Calculated properties

1. stannite-type Cu$_{2}$CdSnTe$_{4}$, +3% [110] uniaxial strain, lateral dimensions fixed: hybrid DFT (HSE06) computed band gap 0.52 eV
2. C$_{8}$H$_{5}$ClN$_{4}$ (P-1, #2), pressurized to 1.5 GPa: r2SCAN+D3(BJ) unit-cell edge length a 3.532 Å, unit-cell parameter b 9.601 Å, c-axis lattice parameter 11.00 Å, volumetric mass density 1.797 g cm⁻³, mean nearest-neighbour distance 1.216 Å, minimum first-shell coordination distance d$_{min}$ of N 1.320 Å [experimental value: C8H5ClN4 (P-1): a = 3.755, b = 10.098, c = 11.314 Å (187 K, X-ray diffraction, on the paper's own axes)]
3. Y8Pd (P-62m): hybrid DFT (HSE06) density of states N(E) averaged over approximately E$_{F}$ ± 0.2 eV 0.860 states/eV per atom
4. Ti5Cu7 (P-3m1): SevenNet-l3i5 (machine-learned potential) wavenumber of the lowest-lying optical phonon at the Brillouin zone centre (negative if imaginary) 50.89 cm⁻¹
5. PtAlO$_{4}$ (Pmmm, #47): RPA@r2SCAN energy relative to the ordered I41md structure 109.7 meV/atom
6. FePt$_{3}$ (Cmcm, #63): PET-OMat-S (machine-learned potential) (remark: not the ground state) volume 14.9 A^3/atom [experimental value: FePt3 (Pm-3m): volume = 14.42 Å³/atom (diffraction)]
7. UAu$_{2}$ (P6/mmm, #191): PET-OMat-S (machine-learned potential) (remark: not the ground state) wavenumber of the lowest-lying optical phonon at the Brillouin zone centre (negative if imaginary) 61.17 cm⁻¹
8. Na$_{2}$Li$_{2}$CaBi$_{2}$ (R-3m, #166): SCAN+rVV10 (remark: doubtful) harmonic average of the effective mass of holes over crystal directions 0.162 m₀
9. RbAu$_{2}$PSe$_{4}$ (I222, #23), +0.75% isotropic strain within the (001) plane: DFT-PBEsol harmonic average of the effective mass of holes over crystal directions 0.479 m₀, strain energy per atom 0.467 meV/atom, direction-averaged in-plane stress σ$_{ip}$ (positive for tension) 0.356 GPa
10. epsilon-Fe2N-type W$_{2}$C, +2% equibiaxial strain in (11-20), other strain components zero: MACE-MPA-0 (machine-learned potential) strain energy per atom 25.43 meV/atom, direction-averaged in-plane stress σ$_{ip}$ (positive for tension) 15.21 GPa
11. TiSnS2Se2 (P-3m1): PBE0 computed smallest direct gap 1.727 eV
12. BaNiBr$_{6}$ (R-3m, #166): DFT (r2SCAN) volume 29.3 A^3/atom
13. La$_{2}$NP (P4/nmm, #129): DFT (r2SCAN) ΔH$_{f}$ -1.57 eV per atom
14. Mo$_{2}$CoNiSi$_{2}$ (F-43m, #216): DFT-PBEsol ΔH$_{f}$ -0.13 eV per atom
15. VTaMoMn (P4$_{2}$/mmc, #131): DFT (r2SCAN) (remark: doubtful: a missing or small moment may come from starting with too little spin, or none) density of states N(E) averaged over approximately E$_{F}$ ± 0.2 eV 0.684 states/eV per atom
16. K$_{2}$PbF$_{2}$I$_{4}$ (I4/mmm, #139): hybrid DFT (HSE06) computed band gap 1.26 eV
17. TiAl7 (Fm-3m), +2% biaxial strain in the (001) plane, other dimensions held: OFR2 computed band gap 0.00 eV
18. BiAsTe$_{3}$ (C2/m, #12): rVV10 bulk modulus B$_{0}$ 34 GPa
19. TaSe$_{5}$ (Cmcm, #63): optB88-vdW density of states N(E) averaged over approximately E$_{F}$ ± 0.4 eV 0.359 states/eV per atom
20. ordered Hf$_{2}$Te$_{0.5}$S$_{0.5}$ (Amm2, #38): hybrid DFT (HSE06) (remark: doubtful: it includes the strain energy of another functional's geometry) ΔH$_{f}$ -0.80 eV per atom
21. PbZn$_{2}$SeTe$_{2}$ (P3m1, #156): PET-OMat-S (machine-learned potential) volume 32.2 A^3/atom
22. NiAu$_{2}$Cu$_{5}$ (Pmmm, #47): DFT-PBEsol volume 12.8 A^3/atom
23. In$_{8}$Ge$_{3}$ (C2/m, #12), +3.6% isotropic strain within the (001) plane: vdW-DF-C09 computed band gap 0.00 eV
24. ordered Cd$_{0.6}$Zn$_{0.4}$Te (R3m, #160): SevenNet-l3i5 (machine-learned potential) elastic stiffness constant C$_{44}$ 12.36 GPa, Poisson's ratio (Voigt–Reuss–Hill average) 0.329, v$_{L}$ (polycrystal) 3.206 km/s, polycrystalline transverse sound velocity 1.617 km/s, Debye temperature derived from elastic moduli 167.3 K
25. CaAg2 (P6/mmm): mBEEF volume 24.3 A^3/atom [experimental value: CaAg2 (Imma): volume = 23.05 Å³/atom (diffraction)]
26. Hf$_{2}$MoMn$_{3}$ (R-3m, #166): vdW-DF-C09 (remark: doubtful: it includes the strain energy of another functional's geometry) ΔH$_{f}$ -0.21 eV per atom
27. Ag7Al (Fm-3m): hybrid DFT (HSE06) volume 17.3 A^3/atom
28. Mg$_{2}$ZnO$_{3}$ (P-3m1, #164): DFT (LDA) computed smallest direct gap 3.018 eV
29. Rb$_{2}$GeClBr$_{5}$ (I4mm, #107), +0.8% isotropic strain within the (001) plane: DFT (r2SCAN) volume 32.1 A^3/atom
30. Ag$_{3}$Cd$_{2}$F$_{7}$ (I4/mmm, #139), pressurized to 16 GPa: hybrid DFT (HSE06) computed smallest direct gap 2.693 eV
31. PdAg$_{5}$ (Cmmm, #65): PET-OMat-S (machine-learned potential) ΔH$_{f}$ -0.05 eV per atom
32. C$_{54}$H$_{58}$Sn$_{2}$ (P-1, #2): r2SCAN+D3(BJ) computed smallest direct gap 0.767 eV